GGA-PBE predicts that trigonal Ge3C (space group P3m1) has an average DOS within approximately ±0.2 eV of the Fermi level of 0.173 states/eV per atom and a ⟨vF⟩ of 4.777 10⁵ m/s.
GGA-PBEsol gives a (001) slab of monoclinic TiTaSi4 (space group P2/c) (8.3 Å thick layer) an E_surf of 2.7 J m⁻².
HSE predicts that a (010) slab of chalcostibite copper antimony disulfide (9.6 Å thick layer) has a computed direct gap Eg,dir of 1.857 eV. In the lab, bulk CuSbS2 (Pnma) shows a smallest direct gap of 1.45 eV (powder, diffuse reflectance).
GGA-PBEsol gives a neutral Ni-on-In antisite defect in tetragonal La2Ni2In (space group P4/mbm) (pure-element reservoirs, 30-atom supercell) a formation energy of 1.4 eV.
DFT-LDA predicts that a (10-10) slab of hexagonal Ta5NbN6 (space group P-62m) (4.5 Å thick layer) has an average DOS within approximately ±0.2 eV of the Fermi level of 0.930 states/eV per atom.
PBE0@PBE predicts that a nanosheet of trigonal Ga2TeSe (space group P3m1) (2 layers thick) has a computed direct gap Eg,dir of 2.239 eV. As measured, GaTe0.5Se0.5 (alloy, monoclinic, C2/m) has a band gap of 1.8 eV (nanostructure, photoluminescence).
GGA-PBE gives a (11-20) slab of rhombohedral CdSiN2 (space group R3m) (9.5 Å thick layer) a conduction band minimum below the vacuum level of 4.7 eV.
vdW-DF-C09 predicts that a (110) slab of tetragonal niobium phosphide (space group I41md) (4.7 Å thick layer) (remark: doubtful: it includes the strain energy of another functional's geometry) has an E_surf of 2.5 J m⁻².
RPBE+D3 gives a neutral Si-on-C antisite defect (site 1 of 2) in trigonal Si6GeC5 (space group P31m) (pure-element reservoirs, 36-atom supercell) (remark: doubtful: it includes the strain energy of another functional's geometry) a formation energy of 3.0 eV.
PW91 gives the (110) surface of Ti (space group Fm-3m) (8.6 Å film) (remark: doubtful: it includes the strain energy of another functional's geometry) an E_surf of 1.8 J m⁻². As measured, Ti (phase not stated) has a mean surface energy of 1.7 J/m² (high temperature, printed temperature unit doubtful).
DFT-LDA predicts that zinc-blende SiGe (space group F-43m) has a volume of 21 A^3/atom.
GGA-PBE gives rhombohedral Zr2RuFeSe2 (space group R3m) (remark: doubtful) a polycrystalline shear modulus in the Voigt-Reuss-Hill approximation of 56.35 GPa, a Young's modulus (Voigt–Reuss–Hill average) of 149.2 GPa, an elastic stiffness constant C11 of 210.8 GPa, an elastic stiffness constant C12 of 106.6 GPa, an elastic stiffness constant C13 of 105.7 GPa and an elastic stiffness constant C33 of 216.4 GPa.
mBJ gives Cd-site In in tetragonal cadmium diarsenide (space group I4122) (1 of 8 replaced) a computed largest energy gap near the Fermi level of 0.581 eV and a computed HOMO-LUMO energy gap ΔEHL of 0.000 eV. Experimentally, undoped CdAs2 (I4122) has a band gap of 1.0 eV (approximate value, crystalline).
GGA-PBE gives cubic Zn4SeS3 (space group P-43m) a low-frequency dielectric constant of 10.
GGA-PBE gives a neutral vacant Sr site in orthorhombic distrontium cuprate (space group Immm) (pure-element reservoirs, 30-atom supercell) a formation energy of 5.6 eV.
GGA-PBEsol gives a (010) slab of monoclinic GeSi2N4 (space group P21/m) (7.5 Å thick layer) an ionisation energy of 5.9 eV.
DFT-LDA gives a (010) slab of orthorhombic YVSi2 (space group Pmc21) (5.4 Å thick layer) a vacuum work function of 3.2 eV.
GGA-PBEsol predicts that a (110) slab of tetragonal SrMgSe2 (space group P4/mmm) (5.9 Å thick layer) has a conduction band minimum below the vacuum level of 3.3 eV.
GGA-PBEsol predicts that rhombohedral BFO (space group R3c) (remark: not the ground state) has a total magnetic moment per atom of 0.6 μB per atom. In the lab, BiFeO3 (perovskite) shows a saturation moment per atom of 0.01 μB (in a saturating field, 5 K, weak ferromagnetism of canted antiferromagnet, epitaxial film, SQUID magnetometry).
PET-MAD-S 1.6 (machine-learned potential) predicts that a neutral vacant Si site in hexagonal thorium monosilicide (space group P63/mmc) (32-atom supercell, Si-rich conditions) has a formation energy of 1.9 eV.
GGA-PBE predicts that the (100) surface of IrCoGeSi (space group P21) (14.1 Å film) has an E_surf of 1.2 J m⁻².
GGA-PBEsol gives trigonal GaAlN2 (space group P3m1) (remark: doubtful: it includes the strain energy of another functional's geometry) an E_f of -1.0 eV atom⁻¹.
GGA-PBE gives tetragonal YPd2Sb2 (space group P4/nmm) a lattice parameter a of 4.467 Å, a lattice parameter c of 11.28 Å, a crystal density of 8.043 g cm⁻³, a mean nearest-neighbor separation of 2.773 Å and a shortest interatomic distance of 2.568 Å.
r²SCAN+rVV10 predicts that a nanosheet of rhombohedral WSSe (space group R3m) (3 layers thick) (remark: doubtful) has a conduction band minimum below the vacuum level of 5.1 eV.